DFT-r2SCAN gives the (110) surface of Zr3Ti2Ag in P4/mmm (6.5 Å film) a surface formation energy of 1.7 J m-2.

rev-vdW-DF2 gives Sn$_\text{Al}$ (15-fold site) in trigonal Nb$_{3}$CrAl$_{2}$C$_{2}$ in P3m1 (1 of 8 replaced) (remark: doubtful: it includes the strain energy of another functional's geometry) a substitution energy E$_{sub}$ of 0.7 eV.

DFT-PBEsol predicts that rhombohedral Mn$_{2}$ZnC in R3m has an electronic density of states near the Fermi level (within about 0.2 eV) of 0.636 states/eV per atom, a ⟨v$_{F}$⟩ of 2.392 10⁵ m/s, a degree of spin polarisation around E$_{F}$ of 8.32 %, a polycrystalline shear modulus in the Voigt-Reuss-Hill approximation of 87.79 GPa, a modulus of elasticity (Hill average) of 223.0 GPa and a stiffness matrix element C11 of 271.3 GPa.

DFT-r2SCAN gives tetragonal VMoPd in P4/nmm an electronic density of states near the Fermi level (within about 0.4 eV) of 0.908 states/eV per atom.

DFT-r2SCAN predicts that rhombohedral IrRh$_{2}$Ni$_{2}$Al$_{5}$ in R3m has a lattice parameter along the a axis of 4.159 Å, a cell parameter along the c axis of 25.56 Å, a theoretical density of 8.462 g cm⁻³, an average nearest-neighbour interatomic distance of 2.510 Å and a minimum nearest-neighbour distance of 2.482 Å.

HISS predicts that the (100) tetragonal FrNaH$_{2}$ surface in P4/nmm (4.5-Å-thick slab) has a calculated minimum vertical band gap of 3.977 eV.

RS-DDH predicts that Nb$_\text{Mg}$ in cubic magnesium peroxide (MgO$_{2}$) in Pa-3 (1 of 8 replaced) has a calculated largest energy gap near the Fermi level of 4.894 eV, a calculated occupied-unoccupied gap of 4.894 eV, a total magnetic moment per cell of 3 μ_B and a largest single-site spin moment (m$_{max}$) of 0.704 μ_B. In the lab, MgO2 (Pa-3) shows an optical gap of 4.41 eV (nanostructure, UV-Vis absorption).

HSEsol gives the (100) face of tetragonal silver zinc phosphate (AgZnPO$_{4}$) in I-4 (5.1-Å-thick slab) (remark: doubtful: it includes the strain energy of another functional's geometry) a surface formation energy of 0.6 J m-2.

PET-OMat-S (machine-learned potential) gives the (0001) C40 tantalum digermanide surface (6.7-Å-thick slab) (remark: doubtful) a surface formation energy of 1.5 J m-2.

TM gives the (100) tetragonal MgTiNi surface in P4/nmm (6.0-Å-thick slab) (remark: doubtful: it includes the strain energy of another functional's geometry) a surface formation energy of 2.0 J m-2.

DFT-PBEsol predicts that Mn$_\text{Ta}$ in cubic TaCo$_{2}$ in Fd-3m (dopant: Mn, 25%) has an electronic density of states near the Fermi level (within about 0.4 eV) of 1.350 states/eV per atom, a degree of spin polarisation around E$_{F}$ of -21.81 %, a total magnetic moment per cell of 6.946 μ_B and a largest single-site spin moment (m$_{max}$) of 3.049 μ_B.

DFT-HSE06 predicts that tetragonal Zr$_{2}$N$_{2}$O in I4/mmm has a calculated largest energy gap near the Fermi level of 2.710 eV and a calculated occupied-unoccupied gap of 2.710 eV.

DFT-r2SCAN predicts that orthorhombic Co$_{3}$NiSi$_{2}$ in Pmn2$_{1}$ has an electronic density of states near the Fermi level (within about 0.4 eV) of 0.467 states/eV per atom, a degree of spin polarisation around E$_{F}$ of -22.09 % and a largest single-site spin moment (m$_{max}$) of 1.090 μ_B.

SCAN gives a two-dimensional structure of orthorhombic Ge$_{2}$SSe in Pmc2$_{1}$ (3-layer-thick film) (remark: doubtful) a valence band maximum below the vacuum level of 4.9 eV. As measured, Ge2SSe (alloy, Pnma) has an ionisation energy of 5.6 eV (XPS).

DFT (LDA) predicts that orthorhombic Ca$_{3}$Nb$_{3}$Ir$_{6}$AlZn$_{2}$ in F222 (remark: doubtful: it includes the strain energy of another functional's geometry) has a formation energy of -0.4 eV atom⁻¹.

DFT-HSE06 gives tetragonal CsO$_{4}$Br in I4$_{1}$/amd a calculated band gap of 5.7 eV.

r²SCAN+D3(BJ)-ATM+SOC predicts that Sn3S5Se in P31m (remark: doubtful: it includes the strain energy of another functional's geometry) has a formation energy of -0.6 eV atom⁻¹.

DFT-PBEsol predicts that the (001) tetragonal CaPd$_{4}$Ge$_{2}$ surface in P4$_{2}$/mnm (3.9-Å-thick slab) has an E$_{vac}$ − E$_{F}$ of 4.3 eV.

DFT-HSE06 predicts that neutral Bi$_\text{i}$ in rhombohedral NaLi$_{2}$BiBr$_{6}$ in R3 (40-atom supercell) has a calculated largest energy gap near the Fermi level of 2.666 eV and a calculated occupied-unoccupied gap of 0.000 eV.

DFT-r2SCAN gives La3LuAl4O12 in Im-3m a conduction-band effective mass of 0.54 m_0.

DFT-HSE06 gives orthorhombic La$_{2}$Y$_{2}$Hf$_{3}$ in Amm2 an atomic volume of 29 Å3/atom.

DFT-r2SCAN predicts that tetragonal PtZn$_{3}$ in I4/mmm has an atomic volume of 14 Å3/atom.

DFT-r2SCAN predicts that the (111) surface of Fe3Sn in Pm-3m (8.6 Å film) has an electronic density of states near the Fermi level (within about 0.2 eV) of 0.802 states/eV per atom, a degree of spin polarisation around E$_{F}$ of -45.77 % and a largest single-site spin moment (m$_{max}$) of 2.869 μ_B.

PET-OMAD-S (machine-learned potential) predicts that rhombohedral Sc$_{5}$N$_{4}$ in R-3m has a polycrystalline shear modulus in the Voigt-Reuss-Hill approximation of 82.70 GPa, a modulus of elasticity (Hill average) of 209.8 GPa, a stiffness matrix element C11 of 326.0 GPa, a stiffness matrix element C12 of 77.68 GPa, a stiffness matrix element C13 of 68.00 GPa and a stiffness matrix element C33 of 284.2 GPa.

DFT-r2SCAN gives Mo$_\text{Ta}$ in tetragonal MgTa$_{2}$Pd$_{9}$ in P4/mmm (1 of 8 replaced) (remark: doubtful) a total magnetic moment per cell of 2.248 μ_B.

DFT-r2SCAN predicts that neutral Vac$_\text{Sn}$ (next to 2 Cu and 6 Ni) in rhombohedral AgCuNiSn in R-3m (32-atom supercell) has a mean radial displacement of the defect's first coordination shell (positive outward) of -0.316 Å and a largest displacement of a host atom of 2.539 Å.

DFT-HSE06 gives the (010) surface of Pd3CuGa2 in Ibam (13.1 Å film) (remark: doubtful) an E$_{vac}$ − E$_{F}$ of 4.7 eV.

DFT-PBEsol predicts that a neutral O vacancy in Y3ZrO in Pm-3m (40-atom cell) has an electronic density of states near the Fermi level (within about 0.4 eV) of 1.120 states/eV per atom.

DFT-r2SCAN gives S$_\text{F}$ in tetragonal SrCuF$_{4}$ in I4/mcm (1 of 16 replaced) a lattice parameter along the a axis of 5.725 Å, a cell parameter along the c axis of 10.63 Å, a mean dopant–nearest-neighbour distance of 2.157 Å and a volume change per atom of 2.498 %.

RS-DDH predicts that neutral S$_\text{i}$ in monoclinic PbCd$_{5}$S$_{6}$ in Pm (24-atom supercell) has a calculated largest energy gap near the Fermi level of 1.921 eV and a calculated occupied-unoccupied gap of 1.921 eV.

r²SCAN+SOC predicts that monoclinic Cu$_{2}$ZnSiSTe$_{3}$ in Cm has a calculated largest energy gap near the Fermi level of 0.500 eV and a calculated occupied-unoccupied gap of 0.500 eV.

PET-OMat-S (machine-learned potential) predicts that VRh2Pt in Ama2 has a wavenumber of the lowest-lying optical phonon at the Brillouin zone centre (negative if imaginary) of 59.45 cm⁻¹.